Calculated properties

DFT-PBE predicts that a 2D sheet of GaSe (gallium selenide) (+2.4% biaxial strain in its plane) has a lowest optical phonon at the zone centre (negative if imaginary) of 53.72 cm⁻¹. DFT-PBEsol predicts that GeSiO4 [P-421m] (+1% uniaxial strain along [001]) (remark: without LO-TO splitting) has a highest zone-center phonon of 871 cm⁻¹. SevenNet-l3i5 (machine-learned potential) gives InAlCdO4 [R3m] (on the lattice of InAlZnO4) a lowest optical phonon at the zone centre (negative if imaginary) of 55.80 cm⁻¹. GFN1-xTB (tight binding) predicts that ordered PbS₀.₂Te₀.₈ [I4/mmm] (-0.75% biaxial strain in the (001) plane) has an energy relative to the unstrained cell of 2.554 meV/atom and a mean in-plane stress, positive in tension of -1.946 GPa. DFT-PBEsol gives the Ir-Co compound Ir₃Co [Cmmm] (+2.25% biaxial strain in the (001) plane) a magnetic moment of 0.00 μB per atom. GW (G₀W₀@PBE) gives BaSrHfTiO₆ [Pmm2] a calculated smallest direct gap of 4.354 eV. DFT-PBE gives In₂GaAlSe₆ (indium gallium aluminum selenide) [P6̄m2] a volume of 25.4 Å³ per atom. MS2 gives La2FeAlO6 [I4/m] a density of states within about 0.2 eV of the Fermi level of 0.494 states/eV per atom, a spin polarisation near the Fermi level of -100 % and a largest spin moment on one atom of 0.843 μB. LAK gives MgAl₂HfO₆ (magnesium aluminum hafnium oxide) [P4/mmm] a volume of 9.5 Å³ per atom. DFT-PBE gives PbCdSTe [R3m] a lattice constant a of 4.270 Å, a lattice constant c of 21.02 Å, a density of 7.191 g/cm³ and a mean distance to the nearest neighbour of 2.933 Å. DFT-PBE predicts that Hf₂Ni₂GeSi₃ [Pm] has a density of states within about 0.2 eV of the Fermi level of 0.460 states/eV per atom. vdW-DF-cx gives OsSnSe (osmium tin selenide) [Pmn2₁] a formation energy of 0.01 eV per atom. DFT-PBEsol predicts that Na₂NiO₂ (sodium nickel oxide) [Immm] (+3% uniaxial strain along [100]) has a longest distance from Ni to its first shell of neighbours of 1.894 Å and a mean transverse strain of -0.532 %. DFT-PBEsol predicts that Au (-2.25% biaxial strain in the (001) plane) (remark: doubtful) has an energy relative to the unstrained cell of 4.050 meV/atom. SCAN gives cubic SrVO₃ [Pm3̄m] (no spin) (remark: doubtful: it includes the strain energy of another functional's geometry) an energy relative to the ferromagnetic start of 58.90 meV per V atom. rev-vdW-DF2 predicts that GeF₂ [P2₁2₁2₁] (-1% biaxial strain in the (100) plane) (remark: doubtful) has an electron effective mass of 1.28 electron masses. PBE+D3(BJ) predicts that VSnSe4 [P-3m1] (+2% uniaxial strain along [11-20]) has a mean transverse strain of -0.648 %. DFT-PBE gives Ti₂N₂Se [Cmc2₁] a calculated band gap of 0.87 eV. rVV10 predicts that WMoO6 [Pm] (-2.4% uniaxial strain along [010]) has a volume of 12.9 Å³ per atom. PET-OMat-S (machine-learned potential) gives the Ru-Al compound RuAl₅ [R3̄c] (remark: without LO-TO splitting) a highest zone-center phonon of 391 cm⁻¹. DFT-PBEsol predicts that Cd3ZnSe2Te2 [P3m1] has an elastic constant C44 of 11.26 GPa, a Poisson's ratio (Hill average) of 0.375, a longitudinal speed of sound in a polycrystal of 3.393 km/s, a transverse speed of sound in a polycrystal of 1.518 km/s and an elastic Debye temperature of 164.2 K. DFT-r2SCAN predicts that HfZr2N3 [C2/m] (-3% uniaxial strain along [001]) has a lattice constant a of 14.10 Å, a lattice constant b of 3.264 Å, a lattice constant c of 6.269 Å, a density of 9.514 g/cm³, a mean distance to the nearest neighbour of 2.246 Å and a shortest distance from Zr to its first shell of neighbours of 2.251 Å. DFT-PBEsol gives ThPt5 [P6/mmm] a formation energy of -0.79 eV per atom. DFT-PBE gives the Ti-Co-Ni-Al compound TiCoNi₂Al₂ [P3m1] a density of states within about 0.2 eV of the Fermi level of 0.800 states/eV per atom. DFT-PBEsol predicts that Ta₃SnS₆ (tantalum tin sulfide) [P6₃/mcm] has a formation energy of -1.10 eV per atom. HSEsol gives ScIn₄Al₃N₈ (scandium indium aluminum nitride) [Pm] (on the lattice of ScGa4Al3N8) a calculated band gap of 2.43 eV. DFT-PBE gives MgCd₂ZnSe₄ (magnesium cadmium zinc selenide) [I4̄] (+2.4% biaxial strain in the (001) plane, other dimensions held) an electron effective mass of 0.10 electron masses. DFT-PBE predicts that a 2D sheet of TaMoSe₄ (tantalum molybdenum selenide) (-3% uniaxial strain in its plane, at right angles to a shortest lattice vector) has a density of states within about 0.2 eV of the Fermi level of 0.626 states/eV per atom, an energy relative to the unstrained cell of 9.201 meV/atom and a uniaxial stress, positive in tension of -2.873 N/m. DFT (LDA) gives LiNa5S6 [Amm2] an electron effective mass of 0.33 electron masses. SCAN predicts that the Pb-Bi compound Pb₁₁Bi [Pmm2] has a volume of 30.5 Å³ per atom. PBE+U gives Gd₄Mn₂P₅ (gadolinium manganese phosphide) [P3̄m1] a formation energy of -1.22 eV per atom. PET-OMat-S (machine-learned potential) predicts that bct Sn [I4/mmm] (remark: doubtful: it relaxed to a cell whose proportions differ from the given one's by over 8%) has an elastic constant C44 of 3.99 GPa and a Poisson's ratio (Hill average) of 0.429. When Sn (I41/amd) is measured, the Poisson's ratio is 0.36.